compound & space group & system & method & remark & volume [Å³ per atom] & experiment \\
\hline
CSi & P$\bar{6}$m2 & +1% uniaxial strain along [11-20] & LDA & - & 13.2 & unstrained CSi (R3m): volume 10.36 Å³/atom (diffraction) \\
ordered Sn$_{0.375}$Si$_{0.125}$Ge$_{0.5}$ & Amm2 & +1% biaxial strain in the (100) plane & HSE06 & - & 27.3 & - \\
InN$_{3}$Sc$_{2}$ & Immm & +2% uniaxial strain along [100] & r2SCAN & - & 12.0 & - \\
BaCaSi4 & I-4m2 & - & PET-OMat-S (machine-learned potential) & - & 23.4 & - \\
C$_{2}$NbV & P$\bar{6}$m2 & - & HISS & - & 11.6 & - \\
A15 V3Pt & Pm-3n & - & SCAN & - & 13.5 & volume 13.95 Å³/atom (diffraction) \\
Ge$_{3}$La$_{4}$Ru$_{4}$Si & I4mm & - & HISS & - & 22.0 & - \\
PoSe$_{2}$ & C2/m & - & r2SCAN+D3(BJ) & - & 29.3 & - \\
AlInN$_{3}$Sc & P3m1 & at 8 GPa & PET-OMAD-S (machine-learned potential) & - & 10.3 & - \\
Pt & Fm-3m & - & PBEsol & - & 15.0 & volume 15.09 Å³/atom (diffraction) \\
CuAl2-type NiTa$_{2}$ & I4/mcm & - & BEEF-vdW & - & 15.8 & volume 15.69 Å³/atom (diffraction) \\
InZn & Fd-3m & - & PBEsol & - & 20.6 & - \\
wolframite-type MgMoO4 & P2/c & at 2 GPa & r2SCAN+D3(BJ) & - & 10.6 & MgMoO4 (C2/m) at ambient pressure: volume 13.23 Å³/atom (293 K, diffraction) \\
AcN$_{4}$VZn$_{2}$ & I$\bar{4}$2m & +2% uniaxial strain along [001] & r2SCAN & - & 13.4 & - \\
Pd & Fm$\bar{3}$m & -1.5% biaxial strain in the (111) plane & PBEsol & - & 14.3 & unstrained Pd (Fm-3m): volume 14.71 Å³/atom (diffraction) \\
CaNbOsGa & F-43m & - & PET-MAD-S 1.6+D3(BJ) (machine-learned potential) & - & 16.5 & - \\
trigonal In$_2$Zn$_2$CaBa & No. 164 & - & HSE06 & - & 27.8 & - \\
Ag$_{4}$InY & F$\bar{4}$3m & - & SevenNet-l3i5 (machine-learned potential) & - & 20.9 & - \\
Heusler AlCo$_{2}$Ta & - & -2.25% biaxial strain in the (001) plane & optB88-vdW & - & 13.0 & - \\
m-O$_{2}$Zr & - & - & r2SCAN+rVV10 & - & 11.7 & volume 11.70 Å³/atom (diffraction) \\
ordered Sn$_{0.75}$Ge$_{0.25}$O & Pm & - & rVV10 & - & 19.1 & - \\
Al$_{2}$CFe$_{2}$La$_{2}$ & C2/m & +0.8% biaxial strain in the (001) plane & HSE06 & - & 19.3 & - \\
B2 MnPd & Pm-3m & - & MACE-MPA-0 (machine-learned potential) & not the ground state & 15.2 & volume 15.63 Å³/atom (diffraction) \\
B$_{6}$Ti$_{2}$V & P6/mmm & - & MS2 & - & 8.2 & - \\